Q: What does non-SCC DFTB (tight binding) give for keatite (silica) (-1.5% uniaxial deformation along [001])?
A: The mean atomic volume is 13 Å^3/atom.
When unstrained SiO2 (P41212) is measured, the volume is 13.34 Å³/atom (diffraction).